crystal	space group	system	theory	volume [Å³ per atom]	expt.
Ga6AlN2As5	Cm	-1.2% uniaxial strain along [010]	DFT-r2SCAN	18.8	-
ordered Hg$_{0.8}$Zn$_{0.2}$S$_{0.8}$Se$_{0.2}$	R3m	-	Stillinger-Weber (force field)	24.7	-
CaInSn	P6$_{3}$/mmc	at 2 GPa	DFT-PBEsol	25.1	-
C15 HfW$_{2}$	-	-	DFT-r2SCAN	18.2	volume = 18.08 Å³/atom (diffraction)
FeO$_{6}$Sr$_{2}$Zn	Fm$\bar{3}$m	at 3 GPa	DFT-r2SCAN	11.4	-
α′-Ga$_{2}$S$_{3}$	Cc	+2.4% equibiaxial strain in (001)	DFT-r2SCAN	22.8	unstrained Ga2S3 (Cc): volume = 21.34 Å³/atom (294 K, diffraction)
Ca6Si2NF	Fm-3m	-	PBEsol+U	21.2	-
PdSiP2	Ima2	-	DFT-PBEsol	18.0	-
Sc3Cu3SeS5	P31m	-	DFT-r2SCAN	18.6	-
LiNbTe2	P63/mmc	-	DFT-PBEsol	22.0	-
CaFLiSe	P4/nmm	-	DFT-r2SCAN	17.0	-
ordered Rh$_{5}$Sn$_{0.5}$Ge$_{2.5}$	Pm	+1.5% equibiaxial strain in (001)	PET-OMat-S (machine-learned potential)	15.0	-
AlMn	P4/mmm	-1.5% strain applied along the [110] axis	OFR2	12.9	-
Ca$_{3}$N$_{2}$	P$\bar{3}$m1	-	DFT-r2SCAN	17.1	-
RbPbIBr2	Cmc21	-	DFT-PBEsol	37.8	-
ordered W$_{2.5}$Mo$_{0.5}$Ni	P$\bar{4}$m2	-	DFT-HSE06	14.4	-
ordered Hg$_{0.5}$Mg$_{0.5}$S$_{0.25}$Te$_{0.75}$	Pmmm	-	MACE-MPA-0 (machine-learned potential)	26.8	-
Ca$_{6}$HfS$_{8}$	Fm$\bar{3}$m	-	DFT-PBEsol	23.3	-
Ta$_{2}$TiW$_{6}$	P$\bar{3}$1m	-	DFT-PBEsol	16.0	-
Mo$_{2}$Nb$_{2}$TaW$_{6}$	Cm	-1% equibiaxial strain in (100)	DFT-HSE06	16.0	-
SeSn$_{3}$Te$_{2}$	Pmmn	-	DFT-PBEsol	29.5	-
B$_{3}$Co$_{6}$GeHf$_{3}$Si$_{2}$	Fmm2	-0.75% equibiaxial strain in (001)	DFT-PBEsol	11.4	-
CoCuAl6	P-6m2	-	DFT-PBEsol	14.5	-
Hf$_{2}$Se$_{6}$Te	P$\bar{3}$1m	-	r²SCAN+D3(BJ)	26.1	-